Calculated properties

According to PET-OMat-S (machine-learned potential), ordered CdS0.5Se0.5 in P-4m2, tetragonal (+3% biaxial strain in the (001) plane) has a strain-induced change in total energy of 6.721 meV per atom and a ⟨σ∥⟩ (tension positive) of 1.295 GPa.

According to r2SCAN, AuInSb2 in R3m, rhombohedral has an electronic density of states near the Fermi level (within about 0.2 eV) of 0.624 states/eV per atom and an average electron speed at the Fermi level of 6.049 10⁵ m/s.

At the WC level, TaMn6Al3As3 in P-6m2 shows a magnetic moment of 0.91 μB per atom.

At the SCAN level, ordered Ta0.75Nb0.25N in C2/c, monoclinic (remark: doubtful: it includes the strain energy of another functional's geometry) shows a formation enthalpy of -1.19 eV atom⁻¹.

According to PBEsol, GeSc2Se2Te2 in Imm2, orthorhombic has a mean atomic volume of 25.7 Å^3/atom.

At the PET-MAD-S 1.6 (machine-learned potential) level, Pb3Sn2S2Se3 in R-3m (remark: without LO-TO splitting) shows a top zone-centre optical mode of 222 cm^-1.

According to PET-OMat-S (machine-learned potential), ordered Mg0.5Zn0.5O in Pmmn, orthorhombic (-1% biaxial strain in the (010) plane) has a mean atomic volume of 9.8 Å^3/atom.

According to GFN1-xTB (tight binding), GeSi2N4 in Pm, monoclinic (+2.4% biaxial strain in the (100) plane) has a me* of 0.86 m_0.

In experiments on unstrained Ag5Zn8 (I-43m), the volume is 15.62 Å³/atom (diffraction). According to CHGNet 0.3.0 (machine-learned potential), Ag5Zn8 in I-43m (+1.5% uniaxial strain along [111]) has a mean atomic volume of 16.2 Å^3/atom.

When C (Fd-3m) is measured, the shear modulus is 511.1 GPa (diamond, single crystal, unrelaxed, resolved on {111}<110> slip system, from measured elastic constants), the Young's modulus is 1180 GPa (diamond, polycrystal, CVD), the C11 is 1079 GPa (diamond, single crystal, 298 K, adiabatic), the C12 is 125 GPa (cubic, single crystal) and the C44 is 577 GPa (diamond, 293 K). According to r2SCAN+rVV10, cubic diamond (C) has a Voigt–Reuss–Hill shear modulus of 548.5 GPa, a Young's modulus E in the Hill approximation of 1176 GPa, an elastic stiffness c11 of 1112 GPa, an elastic stiffness c12 of 130.3 GPa and an elastic stiffness c44 of 590.9 GPa.

At the r2SCAN+D3(BJ)-ATM level, ordered In1.5Ga0.5O3 in R-3, rhombohedral (R-3 order with 50% unlike pairs) shows a calculated energy gap of 2.02 eV.

According to PBE, NbTaSrLi2O7 in Cmmm, orthorhombic has a formation enthalpy of -2.83 eV atom⁻¹.

At the PET-OMAD-S (machine-learned potential) level, LuH2Cl in P6/mmm, hexagonal (on the lattice of YH2Cl) shows a minimum optical phonon frequency ω_min at the Γ point (imaginary modes negative) of 47.98 cm^-1.

At the PBE level, TiPbBa2O6 in Fm-3m, cubic shows a formation enthalpy of -2.37 eV atom⁻¹.

At the PBE level, L12 Pt3Ag shows an electronic density of states near the Fermi level (within about 0.2 eV) of 0.944 states/eV per atom, a ħω_p (directional average) of 6.355 eV and a bulk resistivity × MFP, directional mean of 6.876 10⁻¹⁶ Ω m².

According to HSE06+D3(BJ), ordered Mg0.75Hg0.25Se in Pm, monoclinic has a calculated energy gap of 2.18 eV.